With DFT-r2SCAN, we obtain for Li2BaZn2Si2 (R-3m) a dNN(Zn–Si) of 2.47 Å, a dNN(Li–Zn) of 2.71 Å and a dNN(Ba–Si) of 3.45 Å.
With r2SCAN+rVV10, we obtain for the potassium lanthanum actinium telluride K3LaAc2Te6 (C2/m) a heat of formation of -1.75 eV atom⁻¹.
Calculations on the potassium thallium neptunium bromide K2TlNpBr6 (P21/c) with r2SCAN+rVV10 yield a magnetic moment of 0.40 μ_B/atom.
With DFT-r2SCAN, we obtain for Eu3Mg5Ge5 (Pnma) a mean atoms-in-molecules (AIM) basin volume for Eu of 22.1 Å^3, a mean atoms-in-molecules (AIM) basin volume for Mg of 7.3 Å^3 and a mean atoms-in-molecules (AIM) basin volume for Ge of 38.8 Å^3.
Calculations on intermetallic Sr4Rh (Fdd2) with DFT-r2SCAN yield a mean atoms-in-molecules (AIM) basin volume for Sr of 40.1 Å^3 and a mean atoms-in-molecules (AIM) basin volume for Rh of 62.2 Å^3.
With DFT-r2SCAN, we obtain for AcLiOTe (P4/nmm) a dNN(Ac–O) of 2.49 Å and a dNN(Li–Te) of 2.77 Å.
Calculations on the cesium aluminum fluoride CsAlF4 (P-62m) with DFT-r2SCAN yield an energy separation ΔE to the next valence band of 0.00 eV.
With DFT-r2SCAN, we obtain for CaMg2Cu3 (P63/mmc) an interband contribution to ε2 at 0.5 eV of 135, an interband contribution to ε2 at 0.75 eV of 71, an interband contribution to ε2 at 1 eV of 37, an interband contribution to ε2 at 1.25 eV of 16, an interband contribution to ε2 at 1.5 eV of 13 and an interband contribution to ε2 at 2 eV of 7.5.
With DFT-r2SCAN, we obtain for Rh4Y2Ge3Sb (P-4m2) a mean atoms-in-molecules (AIM) basin volume for Y of 15.7 Å^3, a mean atoms-in-molecules (AIM) basin volume for Rh of 20.4 Å^3, a mean atoms-in-molecules (AIM) basin volume for Ge of 16.6 Å^3 and a mean atoms-in-molecules (AIM) basin volume for Sb of 20.1 Å^3.
Calculations on Ni5GaB (P4/mmm) with DFT-r2SCAN yield a ρλ along the worst axis of 11.2 ×10⁻¹⁶ Ω m² and a transport spin polarisation of 8 %.
With DFT-r2SCAN, we obtain for the barium strontium palladium arsenide BaSrPd2As4 (Amm2) a V/N of 22.9 Å^3/atom.
With r2SCAN+rVV10, we obtain for GeO (I4/m) a heat of formation of -1.19 eV atom⁻¹. In experiments on GeO (phase not stated), the formation enthalpy is -62.6 kcal/mol (298.15 K, brown form).
Calculations on intermetallic ZrHg3 (Pm-3m) with DFT-r2SCAN yield a Zr-4d N(EF) per eV per Zr atom of 2.40 and a Hg-5d N(EF) per eV per Hg atom of 0.037.
Calculations on the platinum ruthenium oxide PtRuO4 (Cmmm) with DFT-r2SCAN yield an elastic stiffness C11 of 508 GPa, an elastic stiffness C12 of 42.7 GPa, an elastic stiffness C13 of 194 GPa, an elastic stiffness C22 of 512 GPa, an elastic stiffness C23 of 178 GPa and an elastic stiffness C33 of 570 GPa.
Calculations on Sn2VF6 (C2/m) with r2SCAN+U+rVV10 yield a ⟨μ_spin(V)⟩ including induced moments of 3 Bohr magnetons.
With DFT-r2SCAN, we obtain for intermetallic Pd4Pt2Au (C2/m) (remark: metallic, and in good metals electrons carry most of the heat) a Pugh's ratio B/G of 4.18, a longitudinal sound velocity vL of 4.05 km/s, a transverse sound velocity of 1.73 km/s, an average elastic wave velocity vm of 1.95 km/s, a Debye temperature θD of 234 K and a κ_min of 0.68 W/(m·K).
Calculations on intermetallic NpOs2 (Fd-3m) with DFT-r2SCAN yield a magnetic moment of 1.04 μ_B/atom. In the lab, it shows a saturation moment per atom of 0.1467 μB (bulk magnetization).
With r2SCAN+rVV10, we obtain for the lanthanum palladium antimonide LaPdSb (P63/mmc) a V/N of 25.2 Å^3/atom.
Calculations on Ta2V3Mo3 (Immm) with DFT-r2SCAN yield a Re(ε) at 633 nm of -4.1 and an ε″(633 nm) of 27.
With r2SCAN+rVV10, we obtain for the lanthanum tin telluride LaSnTe (P4/nmm) a band center ε_5p − EF of occupied Sn states of -1.93 eV, a Te 5s electron count per atom (filled states) of 1.6, a band center ε_5s − EF of occupied Te states of -10.71 eV, a Te 5p electron count per atom (filled states) of 4.4 and a band center ε_5p − EF of occupied Te states of -2.40 eV.
With r2SCAN+rVV10 shifted to the HSE06 gap, we obtain for C16H16N2O5Zn (P-1) a n(0) of 1.69, a high-frequency dielectric constant of 2.87, a 589 nm refractive index of 1.73, an optical birefringence (λ → ∞) of 0.125, a Δn at 589 nm of 0.134 and a constringence of 31.
With DFT-r2SCAN, we obtain for intermetallic MnNiIr6 (P4/mmm) a DOS(EF) of 0.87 per eV per atom.
Calculations on the sodium dysprosium tin selenide Na3Dy3SnSe8 (R-3m) with r2SCAN+rVV10 (remark: 4f levels left out) yield an energy above the convex hull of 34 meV atom⁻¹, a ρ of 5.51 g/cm³ and a ΔHf (incl. SOC) of -1.645 eV atom⁻¹.
With r2SCAN+rVV10, we obtain for Ca6TeSe5 (C2/m) a mean Bader effective charge QB of Ca of 1.49 e, a mean Bader effective charge QB of Te of -1.44 e and a mean Bader effective charge QB of Se of -1.51 e.
With DFT-r2SCAN, we obtain for the magnesium nickel iridium silicide Mg2Ni3IrSi4 (P-4m2) a Ni 3d electron count per atom (filled states) of 8.9, a band center ε_3d − EF of occupied Ni states of -2.71 eV, an Ir 5d electron count per atom (filled states) of 8.2, a band center ε_5d − EF of occupied Ir states of -4.08 eV, a Si 3p electron count per atom (filled states) of 3.2 and a band center ε_3p − EF of occupied Si states of -4.41 eV.
Calculations on intermetallic LaPt3Ga2 (P6/mmm) with DFT-r2SCAN yield a Fermi-level density of states g(EF) in the presence of SOC of 0.31 per eV per atom.
With r2SCAN+rVV10, we obtain for CdCuAgSiTe4 (I-4) an elastic stiffness C16 of -0.3 GPa.
With DFT-r2SCAN, we obtain for Bi6MgO20P4 (P-1) a heat of formation of -2.03 eV atom⁻¹.
Calculations on the barium tin telluride Ba4SnTe5 (I4/mmm) with r2SCAN+rVV10 shifted to the HSE06 gap yield a n(0) of 2.88, a high-frequency dielectric constant of 8.27, a 589 nm refractive index of 2.38, an optical birefringence (λ → ∞) of 0.326, a Δn at 589 nm of 0.666 and a direct optical absorption onset E_onset at 1 μm⁻¹ of 1.41 eV.
Calculations on Cu4Ba2Sb3As (P-4m2) with DFT-r2SCAN yield a Re(ε) at 633 nm of 6.5 and an ε″(633 nm) of 5.7.
With DFT-r2SCAN, we obtain for intermetallic La2YNi (Cmcm) a mean atoms-in-molecules (AIM) basin volume for La of 29.4 Å^3, a mean atoms-in-molecules (AIM) basin volume for Y of 27.8 Å^3 and a mean atoms-in-molecules (AIM) basin volume for Ni of 28.4 Å^3.
With DFT-r2SCAN, we obtain for Sc4CBi2N (P-3m1) a heat of formation of -1.03 eV atom⁻¹.